First-principles data

According to DFT (r2SCAN), Zn8Au6Cu [R-3, rhombohedral] has a volume of 17 Å³/atom. At the r²SCAN+rVV10 level, TlKSiS3 [C2/m, monoclinic] shows a volume of 26 Å³/atom. According to r²SCAN+U, V4SnLi3O12 [P1, triclinic] has a volume of 10 Å³/atom. According to DFT (r2SCAN), Zn10Ag2Mg [Fmmm, orthorhombic] has a volume of 16 Å³/atom. At the DFT (r2SCAN) level, Ti3CoZn2 [P4/mmm] shows a volume of 15 Å³/atom. At the DFT (r2SCAN) level, GaZnPdSc [F-43m, cubic] shows a volume of 16 Å³/atom. At the r²SCAN+rVV10 level, Pd3Ba2As2 [P21/c, monoclinic] shows a volume of 25 Å³/atom. According to DFT (r2SCAN), Y4PS3 [Cmmm, orthorhombic] has a volume of 22 Å³/atom. At the r²SCAN+rVV10 level, ScCsPo2 [P63/mmc, hexagonal] shows a volume of 38 Å³/atom. At the r²SCAN+rVV10 level, rubidium lead tribromide (RbPbBr3) [Pnma, orthorhombic] shows a volume of 35 Å³/atom. According to DFT (r2SCAN), Fe9Nb2La [R-3m, rhombohedral] has a volume of 14 Å³/atom. According to DFT (r2SCAN), Au4Ag4Te [I4/mmm, tetragonal] has a volume of 19 Å³/atom. At the DFT (r2SCAN) level, BaTiO3 [C2/c] shows a volume of 16 Å³/atom. In experiments on BaTiO3 (R3m), the volume is 12.83 Å³/atom (diffraction). At the DFT (r2SCAN) level, Rb2SbO6H5 [P-1, triclinic] shows a volume of 12 Å³/atom. According to DFT (r2SCAN), PtSrGeO5 [C2/c, monoclinic] has a volume of 13 Å³/atom. According to r²SCAN+rVV10, Sn4BiSe7 [Cm, monoclinic] has a volume of 27 Å³/atom.